ordered Ge0.75Si0.25O2 (No. 65), (100) biaxial strain, ε_∥ = +1.5%, ε_⊥ = 0 by PET-OMat-S (machine-learned potential) => strain-induced change in total energy 7.941 meV atom⁻¹, ⟨σ_∥⟩ (tension positive) 8.728 GPa
ordered Ga0.25Sc0.75N (No. 215) by DFT (PBE) => directional harmonic mean hole mass ⟨1/m_h*⟩⁻¹ 2.398 m_0
SnO (No. 225) by rev-vdW-DF2 => enthalpy of formation -1.03 eV atom⁻¹ [experiment: SnO (P4/nmm): formation enthalpy = -68.4 kcal/mol (single crystal, 298 K)]
Mg12NiGeSi4 (No. 189) by DFT (PBE) => lattice parameter a 7.256 Å, c-axis lattice parameter 7.608 Å
Hf3TiSSe7, isolated sheet, isotropic in-plane strain of +2% by DFT (PBEsol) => valence band maximum below the vacuum level 5.60 eV
Cr3SnO8 (C2/m), +0.75% biaxial strain in the (001) plane by DFT-LDA => distance from chromium to the furthest atom in its first coordination sphere 1.939 Å, lattice strain Δd/d_0 of the (001) planes -0.952 %
Nb2CN (Pmm2), -1% biaxial strain in the (100) plane by DFT (PBE) => electronic DOS in a window of about ±0.2 eV centered on the Fermi energy 0.535 states/eV per atom, average Fermi velocity 3.695 10⁵ m/s, strain-induced change in total energy 4.700 meV atom⁻¹, ⟨σ_∥⟩ (tension positive) -6.880 GPa
Cu2MnSnO4 (Pmn21) by PBE+U => lattice parameter a 6.838 Å, unit cell dimension b 5.686 Å, c-axis lattice parameter 5.607 Å
Pt2NiSi6 (No. 71) by DFT (PBEsol) => enthalpy of formation -0.47 eV atom⁻¹
NbRu (No. 123), +2.4% strain applied along the [110] axis by DFT (PBEsol) => ⟨ε_⊥⟩ -0.902 %
Ta3Nb2VN6 (No. 143) by MACE-MPA-0 (machine-learned potential) => G_H 82.07 GPa, Young's modulus E in the Hill approximation 222.7 GPa, single-crystal elastic constant C11 373.0 GPa, single-crystal elastic constant C12 232.3 GPa, single-crystal elastic constant C13 170.7 GPa, single-crystal elastic constant C33 442.0 GPa
OsSbSe (No. 14), (001) biaxial strain, ε = +0.8% by DFT (PBEsol) (remark: doubtful) => directional harmonic mean hole mass ⟨1/m_h*⟩⁻¹ 0.807 m_0
ordered Cd0.5Mg0.5S (No. 160), (0001) biaxial strain, ε = +0.5% by DFT (PBE) => cell volume per atom 24.7 Å³/atom
IrCo3Si4 (No. 146), -1% strain applied along the [0001] axis by DFT (PBE) => lowest zone-center optical phonon frequency (negative if imaginary) 138.7 cm^-1
L12 TaRh3 (Pm-3m) by DFT (PBE) => density ρ 13.79 g/cc, average nearest-neighbor distance 2.752 Å, lattice parameter a 3.892 Å, mean bond length between the Rh site and its 12 nearest neighbours 2.752 Å [experiment: a = 3.86 Å (L1_2)]
CuPt-ordered InAlP2 (R3m) by MS2 => cell volume per atom 22.9 Å³/atom
HfNbCN (No. 160), -0.5% strain applied along the [0001] axis by DFT (PBE) => cell volume per atom 11.6 Å³/atom
KLiTa2O6 (No. 155) by HSE06@PBE => calculated energy band gap 4.38 eV
Y2GeO5 (No. 15) by DFT (PBEsol) => lattice parameter a 14.86 Å, unit cell dimension b 6.799 Å, c-axis lattice parameter 10.39 Å, density ρ 4.926 g/cc, average nearest-neighbor distance 1.918 Å, conventional unit cell angle β 121.9 ° [experiment: b = 6.829 Å (300 K, powder XRD, on the paper's own axes); Y2GeO5 (phase not stated): density = 4.83 g/cm³]
Cd2AsBr (No. 156) by PBE+D3(BJ) (remark: doubtful: the cell is unstable against strain in DFT) => single-crystal elastic constant C11 40.77 GPa, single-crystal elastic constant C12 55.38 GPa, single-crystal elastic constant C13 13.27 GPa, single-crystal elastic constant C33 36.01 GPa, single-crystal elastic constant C44 3.98 GPa
CsSrBr3 (No. 1), at 2 GPa by DFT (PBE) => lattice parameter a 5.838 Å, unit cell dimension b 5.838 Å, c-axis lattice parameter 5.838 Å, density ρ 3.841 g/cc, average nearest-neighbor distance 3.156 Å, distance from strontium to the closest atom in its first coordination shell 2.918 Å
Sc2InGaO6 (No. 146), (0001) biaxial strain, ε = +0.5% by r2SCAN meta-GGA => calculated minimum direct band gap 3.882 eV
MnCrGe2 (Fm-3m) by r2SCAN+rVV10 => electronic DOS in a window of about ±0.2 eV centered on the Fermi energy 0.278 states/eV per atom, average Fermi velocity 5.579 10⁵ m/s, spin polarisation near the Fermi level -34.59 %, largest on-site spin moment 3.071 μB
TiMo2ReS8 (No. 25), (010) biaxial strain, ε = -0.5% by GFN1-xTB (tight binding) => electronic DOS in a window of about ±0.4 eV centered on the Fermi energy 0.584 states/eV per atom